crystal & space group & system & theory & remark & result & experiment \\
\hline
scandium metaphosphate (ScP$_{3}$O$_{9}$) & P$\bar{6}$c2 & - & r²SCAN0 & - & calculated band gap 8.36 eV & - \\
Pr2NiZrO6 & P21/c & - & r²SCAN+U & - & volume 13.0 Å³/atom & - \\
Al$_{3}$LuRh$_{4}$ & Cmmm & - & r²SCAN & - & net moment 0.00 μB/atom & - \\
CoF$_{4}$Mn & Cm & - & r²SCAN+U & - & largest atomic moment 4.27 μB; magnetisation 0.00 T; lead of parallel spins over the best other order -14.3 meV per magnetic atom & - \\
iron(II) oxide (FeO) & C2/c & - & r²SCANh & - & net moment 0.00 μB/atom & - \\
HgSe$_{4}$Zr$_{5}$ & R3m & - & r²SCAN & - & volume 20.7 Å³/atom & - \\
CI$_{2}$La$_{2}$ & R$\bar{3}$m & - & r²SCAN+rVV10 & - & net moment 0.00 μB/atom & - \\
selenium oxybromide (SeOBr$_{2}$) & P2$_{1}$/c & - & r²SCAN+D4 & - & density 3.70 g/cm³; energy above competing phases 30 meV/atom & SeOBr2 (phase not stated): density 3.38 g/cm³ (298 K) \\
cesium tetrafluoroaurate (CsAuF$_{4}$) & I4/mcm & - & r²SCAN+rVV10 & - & energy of formation -1.96 eV/atom & - \\
MnNaSb & Pnma & - & r²SCAN+rVV10 & - & net moment 0.00 μB/atom & - \\
hexagonal intermetallic Ca₃La₃AlBi₂ & P6̄2m & - & r²SCAN & - & largest atomic moment 0.31 μB; magnetisation 0.14 T; size of the spin polarisation at Fermi level 57 %; lead of parallel spins over the best other order 40 meV per magnetic atom & - \\
CuMg$_{2}$ & P6$_{2}$22 & - & r²SCAN & - & calculated band gap 0.00 eV & CuMg2 (Fddd): band gap 0 eV (metallic, no gap) \\
AsCoLiMn & F$\bar{4}$3m & - & r²SCAN & - & net moment 1.00 μB/atom & - \\
WIr2 & Cmcm & - & r²SCAN & - & energy of formation -0.34 eV/atom & - \\
chalcopyrite As$_{2}$MgSn & I$\bar{4}$2d & - & PBE & - & volume 28.6 Å³/atom & - \\
InMgPTe & Pmn2$_{1}$ & - & HSE06 with spin-orbit coupling & - & calculated band gap 1.92 eV & - \\
lithium molybdate (Li$_{2}$MoO$_{4}$) & I$\bar{4}$2d & - & r²SCAN & - & volume 12.4 Å³/atom & Li2MoO4 (R-3): volume 13.49 Å³/atom (150 K, diffraction) \\
Cl$_{2}$CuFRb & C2/c & - & r²SCAN & - & energy of formation -1.69 eV/atom & - \\
calcium orthotellurate (Ca$_{3}$TeO$_{6}$) & R$\bar{3}$ & - & r²SCAN & - & calculated least direct gap 4.13 eV & - \\
Th3N4 & R-3m & - & PBE & - & volume 17.1 Å³/atom & volume 16.96 Å³/atom (diffraction) \\
Bi$_{2}$HgSe$_{4}$ & C2/m & - & r²SCAN+rVV10 & - & density 7.28 g/cm³; cohesive energy 2.73 eV/atom & - \\
LiRh6Si4 & P-6m2 & - & r²SCAN & - & bulk modulus 203 GPa & - \\
Cs$_{2}$PdICl$_{5}$ & I4mm & - & HSE06, on r²SCAN+rVV10's cells & - & HSE06 gap's slope with pressure -277.1 meV per GPa & - \\
As$_{2}$S$_{2}$SmTh & P4mm & - & PBE & 4f moments left out & net moment 0.00 μB/atom & - \\
Cr$_{2}$I$_{3}$S & Ima2 & - & r²SCAN+rVV10 & - & energy of formation -0.65 eV/atom & - \\
CsF$_{6}$He$_{2}$P & Fm$\bar{3}$m & - & r²SCAN0 & - & net moment 0.00 μB/atom & - \\
C$_{6}$Fe$_{2}$N$_{6}$Os & P$\bar{3}$1m & spin-restricted & r²SCAN & - & density 4.20 g/cm³; cohesive energy 5.77 eV/atom & - \\
F$_{6}$LiTiV & C2/c & - & r²SCAN & - & largest atomic moment 2.24 μB; magnetisation 0.00 T; lead of parallel spins over the best other order -1 meV per magnetic atom & - \\
CoFe$_{2}$O$_{6}$Tc & R3 & - & r²SCAN+U & - & calculated band gap 1.51 eV & - \\
cesium metaphosphate (CsPO$_{3}$) & P2$_{1}$/c & - & HSE06 & - & calculated least direct gap 7.13 eV & - \\
GaLiNbRh & F$\bar{4}$3m & - & r²SCAN & - & volume 14.2 Å³/atom & - \\
O$_{6}$UV$_{2}$ & P$\bar{3}$1m & - & r²SCAN+U & - & energy of formation -2.83 eV/atom & - \\